{"formula": "S2SeTe2Zn5", "sg": "#160", "xc": "GGA-PBEsol", "remark": "doubtful: the gap is so narrow that the bands may be inverted", "CBM effective mass [m_e]": 0.10}
{"formula": "MgAl2ZrO6 (magnesium aluminum zirconium oxide)", "sg": "#155", "xc": "rigid-ion Morse (force field)", "mean atomic volume [A^3/atom]": 10}
{"formula": "Hg3S5SeZn3", "sg": "#156", "case": "-2% (0001) biaxial strain", "xc": "HSE06", "theoretical lowest direct bandgap [eV]": 0.421}
{"formula": "L12 Pt3Pb", "sg": "Pm-3m", "xc": "GGA-PBE", "elastic stiffness c44 [GPa]": 54.37, "Drude ħω_p (rms average over x, y and z) [eV]": 2.056, "direction-averaged ρλ [10⁻¹⁶ Ω m²]": 36.43, "isotropic Poisson ratio (VRH)": 0.381, "polycrystalline longitudinal elastic wave velocity v_l [km/s]": 3.523, "v_t (polycrystal) [km/s]": 1.544}
{"formula": "PbZrO3 (lead zirconium oxide)", "sg": "#38", "case": "-1% (010) biaxial strain", "xc": "LDA", "mean atomic volume [A^3/atom]": 14, "expt.": "unstrained PbZrO3 (Amm2): volume = 14.36 Å³/atom (diffraction)"}
{"formula": "O4SiTi", "sg": "#65", "case": "using the GeSiO4 cell parameters", "xc": "GW (G₀W₀@PBE)", "theoretical electronic band gap [eV]": 2.9}
{"formula": "BrMoTe4", "case": "2D sheet, uniaxially strained in-plane by -1%, normal to a shortest lattice vector", "xc": "GGA-PBEsol", "transverse in-plane strain ε_trans [%]": 0.024}
{"formula": "Bi2Te3", "case": "sheet", "xc": "GGA-PBEsol", "theoretical lowest direct bandgap [eV]": 1.222}
{"formula": "ScYAl2O6 (scandium yttrium aluminum oxide)", "sg": "#164", "case": "at a pressure of 2.5 GPa", "xc": "GGA-PBE", "volume strain ε_V [%]": -1.340}
{"formula": "Cd4Se3Te", "sg": "Pmm2", "case": "on the lattice of Hg4Se3Te", "xc": "LDA", "VRH shear modulus G [GPa]": 16.47, "polycrystalline Young's modulus (Hill) [GPa]": 44.37, "isotropic Poisson ratio (VRH)": 0.347, "polycrystalline longitudinal elastic wave velocity v_l [km/s]": 3.503, "v_t (polycrystal) [km/s]": 1.696}
{"formula": "CuAu-ordered CuInTe2", "sg": "#115", "case": "at a pressure of 2 GPa", "xc": "revPBE+D3(BJ)", "theoretical lowest direct bandgap [eV]": 0.197, "expt.": "CuInTe2 (I-42d) at ambient pressure: band gap = 1.0 eV"}
{"formula": "AsBNSb", "sg": "#160", "xc": "LAK", "remark": "doubtful: it includes the strain energy of another functional's geometry", "E_form [eV per atom]": 0.3}
{"formula": "AlB5As6", "sg": "Pm", "case": "+2% biaxial strain in the (100) plane", "xc": "GFN1-xTB (tight binding)", "E(ε) − E(0) [meV atom⁻¹]": 10.30, "average in-plane stress (tensile positive) [GPa]": 5.552}
{"formula": "Cl2NbS2", "sg": "#12", "case": "-2.4% uniaxial deformation along [001]", "xc": "PBE+D3(BJ)", "E(ε) − E(0) [meV atom⁻¹]": 1.167, "uniaxial stress (tension positive) [GPa]": -0.609}
{"formula": "Ba2MnVO6 (barium manganese vanadium oxide)", "sg": "#123", "xc": "HSE06", "theoretical electronic band gap [eV]": 0.0}
{"formula": "NbMoN2", "sg": "R-3m", "xc": "WC", "remark": "doubtful: it includes the strain energy of another functional's geometry", "E_form [eV per atom]": -0.7}